According to r2SCAN meta-GGA, AsF6Na [Fm-3m, No. 225] has a formation energy of -2.57 eV per atom. According to r2SCAN+U, Cr4F12Li3 [R-3, No. 148] has a formation energy of -2.89 eV per atom. According to r2SCAN+U+rVV10, Cl6Cs2MnPd [Cmcm, No. 63] has a volume of 25.7 Å3/atom. According to r2SCAN meta-GGA, AsMn2NaSe [I4mm, No. 107] has a net magnetization of 0.00 μB/atom. At the HSE06 hybrid DFT level, elpasolite AlCs2F6K [Fm-3m, No. 225] shows a formation energy of -3.30 eV per atom. At the r2SCAN meta-GGA level, F6NbRb2 [P-3m1, No. 164] shows a net magnetization of 0.00 μB/atom. According to r2SCAN+U, CoF6Pb [R-3, No. 148] has a net magnetization of 0.00 μB/atom. At the r2SCAN meta-GGA level, Pt3Sn4 [P63/mmc] shows a formation energy of -0.49 eV per atom. According to r2SCAN+U, CoLi2O4Si [P21, No. 4] has a net magnetization of 0.00 μB/atom. According to r2SCANh, anatase HfO2 [I41/amd, No. 141] has a calculated Eg^dir of 6.19 eV and a density of 8.35 g/cm³. In the lab, HfO2 (monoclinic, P21/c) shows a smallest direct gap of 5.61 eV (powder, 300 K, diffuse reflectance). In the lab, HfO2 (tetragonal, P42/nmc) shows a density of 10.01 g/cm³ (theoretical density). According to r2SCAN+rVV10, Bi2FeMnO6 [Cm, No. 8] has a volume of 13.0 Å3/atom. According to r2SCAN+rVV10, CN2Tl2 [C2/m, No. 12] has a net magnetization of 0.00 μB/atom. At the r2SCAN meta-GGA level, TiNbB4 [P6/mmm] shows a shear modulus of elasticity of 248 GPa and an elastic modulus (E) of 573 GPa. According to HSE06 hybrid DFT, BeNaO4P [Cm, No. 8] has a net magnetization of 0.00 μB/atom. According to r2SCAN+U, Ca2TaMoO6 [P21/m] has a volume of 12.3 Å3/atom. According to r2SCAN meta-GGA, H5Mn2Ni6 [R-3m, No. 166] has a formation energy of -0.10 eV per atom. According to r2SCAN+rVV10, O4Pb2Th [I4/mmm, No. 139] has a volume of 17.6 Å3/atom. According to r2SCAN+D4, SiH4 [I-42m] has a density of 0.82 g/cm³. At the the free ion's multiplets level, NaEuTiO4 [Cmcm] shows a μ_eff (free f ion, 300 K) of 3.1 μ_B. According to r2SCAN meta-GGA, BeLiO3Sb [P-1, No. 2] has a formation energy of -2.14 eV per atom. At the r2SCAN+rVV10 level, CsKPt [P63/mmc, No. 194] shows a formation energy of 0.02 eV per atom. At the r2SCAN meta-GGA level, Fe2Se10Sr7 [C2/m, No. 12] shows a formation energy of -1.79 eV per atom. At the r2SCAN+D4 level, NO2 [P63mc] shows a density of 1.97 g/cm³ and a formation energy with respect to competing phases of 110 meV atom⁻¹. Experimentally, NO2 (solid, Im-3) has a density of 1.979 g/cm³ (78 K). According to r2SCAN+U, F6NaTiV [P1, No. 1] has a density of 3.21 g/cm³ and a formation energy with respect to competing phases of 40 meV atom⁻¹. At the r2SCAN+D4 level, La(OH)3·H2O [Pm] shows a formation energy with respect to competing phases of 47 meV atom⁻¹. At the r2SCAN+U level, Li4O7V2 [P1, No. 1] shows a volume of 11.6 Å3/atom. According to r2SCAN+rVV10, C2CoLiN4 [C2/c, No. 15] has a density of 3.28 g/cm³, a formation energy with respect to competing phases of 81 meV atom⁻¹ and a crystal binding energy relative to isolated atoms of 5.33 eV per atom. At the r2SCAN meta-GGA level, Fe3Ga2InMn6 [Imm2, No. 44] shows a maximum on-site magnetic moment of 3.72 μ_B, a spontaneous magnetization of 0.00 T, an abs(P(EF)) of 0.0 % and an energy by which FM order is favored over the best competing order of -35.7 meV per magnetic atom. At the PBEsol, harmonic level, FeMgO4Si [Imma, No. 74] (element: Si) shows a minimum PBEsol ω_opt at Γ (< 0 if imaginary) of 153 cm^-1, a PBEsol maximum zone-center phonon frequency without the nonanalytic term of 809 cm^-1, a min ωph(q) over cell-doubling q (PBEsol, < 0 if imaginary) of 129 cm^-1, a largest imaginary phonon frequency from PBEsol (shown as negative, 0 if none) of 0 cm^-1, a maximum phonon frequency (PBEsol) of 866 cm^-1 and a mean vibrational frequency calculated with the PBEsol functional of 420 cm^-1. According to DFT (PBE), B2NiV [Pnma, No. 62] has a formation energy of -0.53 eV per atom. At the r2SCAN meta-GGA level, CaPt4Zn2 [I4/mmm] shows a net magnetization of 0.00 μB/atom. At the r2SCAN meta-GGA level, Hf2Si3Ti3 [P63/mcm, No. 193] shows a net magnetization of 0.00 μB/atom.